| formula | symmetry | lab value | method | result |
|---|---|---|---|---|
| Rb2PaF7 | C2/c | - | r2SCAN+rVV10 | highest zone-centre vibrational wavenumber excluding the longitudinal-optical (LO) shift 547 1/cm; differential Raman cross-section per unit volume of the most intense peak between 120 and 400 cm⁻¹ 12.2 10⁻⁹ per cm and steradian; integrated intensity of the strongest Raman peak between 120 and 400 cm⁻¹ relative to the whole spectrum 7 %; Raman efficiency summed over all non-longitudinal modes between 120 and 400 cm⁻¹ 74.1 10⁻⁹ per cm and steradian |
| CdC2O4 | P21/c | - | r2SCAN+rVV10 | highest zone-centre vibrational wavenumber excluding the longitudinal-optical (LO) shift 1626 1/cm; phonon frequency ω of the strongest Raman-active mode with 120 < ω < 400 cm⁻¹ 180 1/cm; differential Raman cross-section per unit volume of the most intense peak between 120 and 400 cm⁻¹ 40.5 10⁻⁹ per cm and steradian; integrated intensity of the strongest Raman peak between 120 and 400 cm⁻¹ relative to the whole spectrum 11 %; Raman efficiency summed over all non-longitudinal modes between 120 and 400 cm⁻¹ 117.0 10⁻⁹ per cm and steradian |
| Ba3Lu2O6 | I4/mmm | - | r2SCAN | highest zone-centre vibrational wavenumber excluding the longitudinal-optical (LO) shift 578 1/cm; phonon frequency ω of the strongest Raman-active mode with 120 < ω < 400 cm⁻¹ 373 1/cm; differential Raman cross-section per unit volume of the most intense peak between 120 and 400 cm⁻¹ 81.9 10⁻⁹ per cm and steradian; integrated intensity of the strongest Raman peak between 120 and 400 cm⁻¹ relative to the whole spectrum 25 %; Raman efficiency summed over all non-longitudinal modes between 120 and 400 cm⁻¹ 132.3 10⁻⁹ per cm and steradian |
| Rh3CuAl2 | P4/mmm | - | r2SCAN | highest zone-centre vibrational wavenumber excluding the longitudinal-optical (LO) shift 375 1/cm; frequency of the lowest-lying optical mode 117 1/cm; root mean square phonon frequency ω_rms 220.2 1/cm |
| cubic double perovskite Sr2AlNbO6 | - | - | r2SCAN | highest zone-centre vibrational wavenumber excluding the longitudinal-optical (LO) shift 849 1/cm; phonon frequency ω of the strongest Raman-active mode with 700 < ω < 1400 cm⁻¹ 849 1/cm; differential Raman cross-section per unit volume of the most intense peak between 700 and 1400 cm⁻¹ 294.3 10⁻⁹ per cm and steradian; integrated intensity of the strongest Raman peak between 700 and 1400 cm⁻¹ relative to the whole spectrum 51 %; Raman efficiency summed over all non-longitudinal modes between 700 and 1400 cm⁻¹ 294.3 10⁻⁹ per cm and steradian |
| Ca2CdN2 | I4/mmm | - | r2SCAN | highest zone-centre vibrational wavenumber excluding the longitudinal-optical (LO) shift 599 1/cm; frequency of the lowest-lying optical mode 122 1/cm; root mean square phonon frequency ω_rms 276 1/cm |
| CeMn3Cr4O12 | Im-3 | - | r2SCAN+U | highest zone-centre vibrational wavenumber excluding the longitudinal-optical (LO) shift 651 1/cm; fraction of the total IR intensity in the strongest line 62 %; integrated molar absorption coefficient of the strongest IR line 9835 km/mol per formula unit; volume-normalized sum of all IR mode intensities 78.45 km/mol per Å³; frequency of the most intense IR-active mode 545 1/cm |
| Ca4Sb2O9 | P-3c1 | - | r2SCAN | highest zone-centre vibrational wavenumber excluding the longitudinal-optical (LO) shift 690 1/cm; differential Raman cross-section per unit volume of the most intense peak between 120 and 400 cm⁻¹ 38.5 10⁻⁹ per cm and steradian; integrated intensity of the strongest Raman peak between 120 and 400 cm⁻¹ relative to the whole spectrum 10 %; Raman efficiency summed over all non-longitudinal modes between 120 and 400 cm⁻¹ 138.2 10⁻⁹ per cm and steradian |
| SbSeBr | Pnma | - | rev-vdW-DF2 | highest zone-centre vibrational wavenumber excluding the longitudinal-optical (LO) shift 208 1/cm; strongest Raman mode frequency 199.7 1/cm |
| Ag2AsSe3 | P-1 | - | r2SCAN | highest zone-centre vibrational wavenumber excluding the longitudinal-optical (LO) shift 263 1/cm |
| Sc3Au4Ga7 | C2/m | - | r2SCAN | highest zone-centre vibrational wavenumber excluding the longitudinal-optical (LO) shift 234 1/cm; frequency of the lowest-lying optical mode 40 1/cm; frequency of Sc vibrating in phase with its periodic images 153.4 1/cm |
| MgScAlO4 | P21/m | MgScAlO4 (alloy, R-3m): highest zone-centre phonon 840 cm⁻¹ (polarised Raman scattering) | r2SCAN+rVV10 | highest zone-centre vibrational wavenumber excluding the longitudinal-optical (LO) shift 814 1/cm; differential Raman cross-section per unit volume of the most intense peak between 700 and 1400 cm⁻¹ 7.0 10⁻⁹ per cm and steradian; integrated intensity of the strongest Raman peak between 700 and 1400 cm⁻¹ relative to the whole spectrum 7 %; Raman efficiency summed over all non-longitudinal modes between 700 and 1400 cm⁻¹ 14.4 10⁻⁹ per cm and steradian |
| SrC4O4 | I4/mcm | - | r2SCAN+rVV10 | highest zone-centre vibrational wavenumber excluding the longitudinal-optical (LO) shift 1831 1/cm; differential Raman cross-section per unit volume of the most intense peak between 120 and 400 cm⁻¹ 208.3 10⁻⁹ per cm and steradian; integrated intensity of the strongest Raman peak between 120 and 400 cm⁻¹ relative to the whole spectrum 25 %; Raman efficiency summed over all non-longitudinal modes between 120 and 400 cm⁻¹ 532.2 10⁻⁹ per cm and steradian |
| dimorphite (As4S3) | - | highest zone-centre phonon 368 cm⁻¹ (Raman) | r2SCAN+D4 | highest zone-centre vibrational wavenumber excluding the longitudinal-optical (LO) shift 380 1/cm; frequency of the most intense IR-active mode 365 1/cm; fraction of the total IR intensity in the strongest line 28 %; integrated molar absorption coefficient of the strongest IR line 103 km/mol per formula unit; volume-normalized sum of all IR mode intensities 1.95 km/mol per Å³ |
| CaFe2Cl8 | C2/c | - | r2SCAN+U+rVV10 | highest zone-centre vibrational wavenumber excluding the longitudinal-optical (LO) shift 421 1/cm; fraction of the total IR intensity in the strongest line 16 %; integrated molar absorption coefficient of the strongest IR line 269 km/mol per formula unit; volume-normalized sum of all IR mode intensities 5.46 km/mol per Å³; frequency of the most intense IR-active mode 365 1/cm |
| cubic Laves phase YRh2 | - | - | r2SCAN | highest zone-centre vibrational wavenumber excluding the longitudinal-optical (LO) shift 261 1/cm; frequency of the lowest-lying optical mode 72 1/cm; frequency of Y vibrating in phase with its periodic images 141.9 1/cm |